Computed values

formula, space group, case, functional, remark, result, experimental value
Mg3GaAlN4, Cc, "Al-site In, on 1 of 4 sublattice sites", Hartree-Fock, -, computed widest band gap in the vicinity of the Fermi level 10.10 eV; computed energy separation between the highest filled and lowest empty states 10.10 eV, -
SnSSe, F-43m, -, HSE06, -, computed widest band gap in the vicinity of the Fermi level 1.411 eV; computed energy separation between the highest filled and lowest empty states 1.411 eV, "SnSSe (alloy, P-3m1): band gap 1.59 eV (nanostructure, diffuse reflectance)"
TlFeF6, R-3, -, vdW-DF-cx, doubtful, computed widest band gap in the vicinity of the Fermi level 0.955 eV, -
In6GaP7, Imm2, "Si substituting for In (site 3 of 3), 1 in 12", r2SCAN, -, computed widest band gap in the vicinity of the Fermi level 1.054 eV; computed energy separation between the highest filled and lowest empty states 0.000 eV, -
Li2TlBiCl6, R-3, "neutral Tl interstitial, 30-atom supercell", DD-RSH-CAM, doubtful, computed widest band gap in the vicinity of the Fermi level 2.911 eV, -
beta-indium(II) selenide, -, "Se-site Au, on 1 of 16 sublattice sites", HSE06+D3(BJ), doubtful, computed widest band gap in the vicinity of the Fermi level 0.861 eV; total spin magnetic moment of the cell 0.500 μ_B; maximum atom-resolved spin moment 0.050 μ_B, "InSe (P63/mmc): band gap 1.34 eV (as the energy of the lowest free exciton, at 17 K, by optical absorption, on a single crystal)"
BaSr3Zr4O12, Pm, "Nb substituting for Zr (site 1 of 2), 1 in 8", HSE06, -, computed widest band gap in the vicinity of the Fermi level 4.567 eV; computed energy separation between the highest filled and lowest empty states 0.000 eV, -
InAl2P3, P3m1, "Zn substituting for Al (site 4 of 4), 1 in 16", r2SCAN, "doubtful: the moment doesn't fit the electron count, so bands are partly filled on this k-mesh", computed widest band gap in the vicinity of the Fermi level 1.584 eV; computed energy separation between the highest filled and lowest empty states 0.000 eV, -
In2GaAlP4, Pm, -, HSE06, -, computed widest band gap in the vicinity of the Fermi level 2.072 eV; computed energy separation between the highest filled and lowest empty states 2.072 eV, "Al0.25Ga0.25In0.5P (alloy, F-43m): band gap 2.25 eV (disordered alloy, at direct-indirect crossover composition)"
tetragonal perovskite potassium manganese trifluoride, I4/mcm, "Mn-site Fe, on 1 of 8 sublattice sites", AM05, -, computed widest band gap in the vicinity of the Fermi level 1.559 eV; computed energy separation between the highest filled and lowest empty states 0.000 eV, -
YSO, Cmce, "neutral vacancy on the S sublattice, 36-atom supercell", PBEsol, doubtful: it relaxed to a cell whose proportions differ from the given one's by over 8%, computed widest band gap in the vicinity of the Fermi level 1.557 eV; computed energy separation between the highest filled and lowest empty states 1.557 eV, -
Rb2K2CdP2, R-3m, "Rb-site Sr, on 1 of 8 sublattice sites", revM06, doubtful, computed widest band gap in the vicinity of the Fermi level 1.393 eV; computed energy separation between the highest filled and lowest empty states 1.393 eV; total spin magnetic moment of the cell 1 μ_B, -
SrCaS2O8, P-3m1, "O-site Cl (1-fold site), on 1 of 24 sublattice sites", r2SCAN+D3(BJ)-ATM, -, computed widest band gap in the vicinity of the Fermi level 2.671 eV; computed energy separation between the highest filled and lowest empty states 1.461 eV, -
Sr2HfPtO6, C2/m, "neutral O interstitial, 30-atom supercell", r2SCAN, -, computed widest band gap in the vicinity of the Fermi level 2.231 eV; computed energy separation between the highest filled and lowest empty states 2.231 eV, -
FeSeO4, Pmn21, "N substituting for O (site 1 of 3), 3.12% N", HISS, not the ground state; doubtful, computed widest band gap in the vicinity of the Fermi level 3.275 eV, -
β-distrontium silicate, -, "Sr-site Ag (8-fold site), on 1 of 8 sublattice sites", revM06, doubtful, computed widest band gap in the vicinity of the Fermi level 3.764 eV, -
lanarkite-type lead oxymolybdate, -, "O-site F (site 3 of 4), on 1 of 20 sublattice sites", HSE06, -, computed widest band gap in the vicinity of the Fermi level 2.239 eV; computed energy separation between the highest filled and lowest empty states 2.239 eV; total spin magnetic moment of the cell 1 μ_B, "undoped Pb2MoO5 (C2/m): band gap 4.25 eV (single crystal, optical absorption edge)"
GeSi4C5, C2, "neutral C on the Si site (3-fold site), 40-atom supercell", DD-r2SCANH+SOC, -, computed widest band gap in the vicinity of the Fermi level 1.538 eV; computed energy separation between the highest filled and lowest empty states 1.538 eV, -
Li2SnGeS4, Cm, "neutral vacancy on the Ge sublattice, 32-atom supercell", r2SCAN+SOC, -, computed widest band gap in the vicinity of the Fermi level 0.854 eV; computed energy separation between the highest filled and lowest empty states 0.854 eV, -
In5Al3P3As5, Pm, -, HSE06, -, computed widest band gap in the vicinity of the Fermi level 1.534 eV; computed energy separation between the highest filled and lowest empty states 1.534 eV, -
AgNCO, Cmcm, "Ag-site Cr, Cr doping level: 12.5%", r2SCAN+D3(BJ), -, computed widest band gap in the vicinity of the Fermi level 0.721 eV; computed energy separation between the highest filled and lowest empty states 0.000 eV, undoped AgNCO (Cmcm): optical gap 4.0 eV (optical)
MgHg6Te7, Cm, "neutral Te interstitial, 42-atom supercell", HSE06, -, computed widest band gap in the vicinity of the Fermi level 0.291 eV; computed energy separation between the highest filled and lowest empty states 0.291 eV, -
HfO2, Pca21, "W substituting for Hf, 1 in 8", GW (G0W0 from r2SCAN), doubtful, computed widest band gap in the vicinity of the Fermi level 2.814 eV, undoped HfO2 (phase not stated): band gap 6.0 eV
CaGa4O7, C2/c, "O-site Se (site 1 of 4), on 1 of 14 sublattice sites", LDA, -, computed widest band gap in the vicinity of the Fermi level 1.200 eV; computed energy separation between the highest filled and lowest empty states 1.200 eV, -
In3Al2As5, I-4m2, "Ge substituting for In (site 2 of 2), 1 in 9", HLE16, -, computed widest band gap in the vicinity of the Fermi level 0.482 eV; computed energy separation between the highest filled and lowest empty states 0.000 eV, -
W2Mo2Se3Te5, P3m1, -, r2SCAN+rVV10, -, computed widest band gap in the vicinity of the Fermi level 0.684 eV; computed energy separation between the highest filled and lowest empty states 0.684 eV, -
natrochalcite-type NaH3Co2Mo2O10, -, -, HSE06, -, computed widest band gap in the vicinity of the Fermi level 4.016 eV; computed energy separation between the highest filled and lowest empty states 4.016 eV; maximum atom-resolved spin moment 2.710 μ_B, -
rhombohedral sodium azide, -, -, HISS, -, computed widest band gap in the vicinity of the Fermi level 5.897 eV; computed energy separation between the highest filled and lowest empty states 5.897 eV, -
K2PbHfSe4, P2/m, "neutral vacancy on the Hf sublattice, 32-atom supercell", DD-RSH-CAM, -, computed widest band gap in the vicinity of the Fermi level 1.794 eV, -
Ga2AsSb, P1, "Sb-site P (site 3 of 4), on 1 of 8 sublattice sites", r2SCAN0, -, computed widest band gap in the vicinity of the Fermi level 1.774 eV; computed energy separation between the highest filled and lowest empty states 1.774 eV, "undoped GaAs0.5Sb0.5 (alloy, F-43m): band gap 0.81 eV"
BaBePH, P3m1, "Be-site B, on 1 of 9 sublattice sites", HSE06, -, computed widest band gap in the vicinity of the Fermi level 1.775 eV; computed energy separation between the highest filled and lowest empty states 0.000 eV, -
Cd3S2Te, Cm, "neutral vacancy on the S sublattice (site 1 of 4), 36-atom supercell", vdW-DF-cx, -, computed widest band gap in the vicinity of the Fermi level 1.056 eV; computed energy separation between the highest filled and lowest empty states 1.056 eV, -